Calculated properties

r²SCAN gives MoRu (space group #187) an electronic DOS in a window of about ±0.2 eV centered on the Fermi energy of 0.850 states/eV per atom and a Fermi-surface average of vF of 5.280 10⁵ m/s. PBE+D3(BJ) predicts that NbWS3Se (space group #156) (under biaxial strain of -1.2% in the (0001) plane) has an energy relative to the unstrained structure of 4.519 meV per atom and an average of the two in-plane principal stresses (tension taken as positive) of -3.165 GPa. GGA-PBEsol predicts that tetragonal PbTiO3 (space group #99) (ε_biax = +2% in the (001) plane, all other strains zero) (remark: without LO-TO splitting) has an ω_max(Γ) of 664 cm-1. Experimentally, unstrained PbTiO3 (tetragonal, P4mm) has a highest zone-centre phonon of 794 cm⁻¹ (single crystal, A1(LO3) mode, Raman). SevenNet-0 (machine-learned potential) gives Pt5TlSi (space group P4/mmm) an atomic volume of 16.7 Å³ per atom. GGA-PBEsol predicts that ScMnNi2P2 (space group Pmn21) (+1% biaxial strain in the (001) plane) has an atomic volume of 12.6 Å³ per atom. LDA gives AuCu2 (space group #164) (-1% uniaxial strain parallel to [0001]) an electronic DOS in a window of about ±0.2 eV centered on the Fermi energy of 0.287 states/eV per atom, a Fermi-surface average of vF of 10.63 10⁵ m/s, an energy relative to the unstrained structure of 0.864 meV per atom and a uniaxial stress σ (positive in tension) of -2.014 GPa. GGA-PBEsol predicts that CdNiO2 (space group R-3m) (remark: doubtful: it includes the strain energy of another functional's geometry) has a ΔHf of -0.77 eV per atom. WC gives WNbC2 (space group #123) an electronic DOS in a window of about ±0.2 eV centered on the Fermi energy of 0.404 states/eV per atom and a Fermi-surface average of vF of 8.132 10⁵ m/s. GGA-PBEsol predicts that Ni5Cu3In4 (space group #156) has an electronic DOS in a window of about ±0.4 eV centered on the Fermi energy of 0.543 states/eV per atom. GGA-PBEsol gives cubic LaAlO3 (space group #221) (+1% uniaxial strain parallel to [110]) an atomic volume of 10.8 Å³ per atom. Experiment gives unstrained LaAlO3 (Pm-3m) a volume of 11.11 Å³/atom (diffraction). r²SCAN predicts that Cr2O3 (space group #167) has a net magnetization of 0.00 μ_B/atom. GGA-PBE gives diamond cubic Si (space group Fd-3m) a polycrystalline shear modulus in the Voigt-Reuss-Hill approximation of 62.56 GPa, an E_Hill of 151.8 GPa, a single-crystal elastic constant C11 of 152.3 GPa, a single-crystal elastic constant C12 of 56.32 GPa and a single-crystal elastic constant C44 of 74.68 GPa. When it is measured, the shear modulus is 66.2 GPa, the Young's modulus is 169 GPa (single crystal, bulk crystal), the C11 is 165 GPa (293 K), the C12 is 64 GPa (single crystal, 300 K) and the C44 is 79.6 GPa (diamond, single crystal, pure). r2SCAN+D3(BJ) predicts that Li3Al2 (space group R-3m) (+3.6% biaxial strain in the (11-20) plane, other dimensions held) has an electronic DOS in a window of about ±0.2 eV centered on the Fermi energy of 0.189 states/eV per atom. GGA-PBEsol predicts that AlSc2GaN4 (space group #12) has a hole eff. mass (directional harmonic avg.) of 0.578 mₑ. GGA-PBE predicts that YSc2AlN4 (space group #160) has a polycrystalline shear modulus in the Voigt-Reuss-Hill approximation of 121.4 GPa, an E_Hill of 300.8 GPa, a single-crystal elastic constant C11 of 363.4 GPa, a single-crystal elastic constant C12 of 120.6 GPa and a single-crystal elastic constant C13 of 86.78 GPa. GGA-PBEsol predicts that layered LiCoO2 (+1.5% uniaxial strain parallel to [0001]) has an energy relative to the unstrained structure of 0.914 meV per atom and a uniaxial stress σ (positive in tension) of 2.978 GPa. GGA-PBE predicts that LaYCr2O6 (space group R3) (at 5 GPa) (remark: doubtful) has an electron effective mass m* of 0.94 mₑ. GGA-PBE predicts that cotunnite-type BaI2 has a first-shell I bond distance (max.) of 3.646 Å. r2SCAN+D3(BJ) predicts that an atomically thin sheet of SnCdSe2 (+3% uniaxial strain along the shortest lattice vector, other dimensions fixed) has a hole eff. mass (directional harmonic avg.) of 0.693 mₑ, an energy relative to the unstrained structure of 4.274 meV per atom and a uniaxial stress as force per unit width (positive for tension) of 0.823 N/m. MACE-MPA-0 (machine-learned potential) gives Pt2ZnAg (space group #123) (under biaxial strain of -2% in the (001) plane) an energy relative to the unstrained structure of 6.873 meV per atom and an average of the two in-plane principal stresses (tension taken as positive) of -3.675 GPa. PET-OMat-S+D3(BJ) (machine-learned potential) predicts that ordered Cd0.5Zn0.5Se (space group #156) has an atomic volume of 25.6 Å³ per atom. PBE+U predicts that Ag2ZnNiF7 (space group #74) has a ΔHf of -1.95 eV per atom. TPSS gives RuNiAl2 (space group #99) (+1% uniaxial strain parallel to [001]) an electronic DOS in a window of about ±0.4 eV centered on the Fermi energy of 0.457 states/eV per atom, an energy relative to the unstrained structure of 0.990 meV per atom and a uniaxial stress σ (positive in tension) of 2.554 GPa. GGA-PBE gives CdMnAsCl (space group #160) (under biaxial strain of +2% in the (10-10) plane) (remark: not the ground state) a net magnetization of 1.15 μ_B/atom.